Simulation summary

Within rVV10, hexagonal WNbS<sub>2</sub>Se<sub>2</sub> (P-6m2) is found to have a volume of 21 Å³/atom. 1T-tungsten(IV) sulfide (P-3m1) was studied in HSE06+D3(BJ), where its volume equals 17 Å³/atom. Experiment gives WS2 (R3m) a volume of 17.74 Å³/atom (diffraction). monoclinic Cd<sub>3</sub>Hg<sub>3</sub>Se<sub>2</sub>Te<sub>4</sub> (Cm) (under uniaxial strain of -1.2% in the [010] direction) was studied in PET-MAD-S 1.6 (machine-learned potential), where its volume equals 33 Å³/atom. Within GGA-PBEsol, VInF3 (Pm-3m) (-2% biaxial strain in the (111) plane) is found to have a volume of 14 Å³/atom. Within GGA-PBEsol, tetragonal Ti<sub>3</sub>PtCo<sub>2</sub> (P4/mmm) is found to have a volume of 13 Å³/atom. Within LDA, tetragonal La<sub>3</sub>AuIn<sub>2</sub> (P4/mmm) is found to have a volume of 27 Å³/atom. hexagonal KLiSe (P-6m2) was studied in r²SCAN+D3(BJ), where its volume equals 25 Å³/atom. When KLiSe (P4/nmm) is measured, the volume is 24.62 Å³/atom (diffraction). Within rigid-ion Morse (force field), Ba2CaO3 (Immm) is found to have a volume of 18 Å³/atom. Within SCAN+rVV10, cubic nitrogen(IV) oxide (Im-3) is found to have a volume of 12 Å³/atom. In the lab, it shows a volume of 12.94 Å³/atom (100 K, diffraction). tetragonal TiPdAu (I4mm) (under biaxial strain of -0.5% in the (110) plane) was studied in HSEsol, where its volume equals 15 Å³/atom. orthorhombic MgAgZn<sub>2</sub> (Cmmm) was studied in r²SCAN, where its volume equals 16 Å³/atom. orthorhombic Sr<sub>3</sub>ZnO<sub>4</sub> (Cmmm) was studied in rigid-ion Morse (force field) (remark: doubtful: it relaxed to a cell whose proportions differ from the given one's by over 8%), where its volume equals 15 Å³/atom.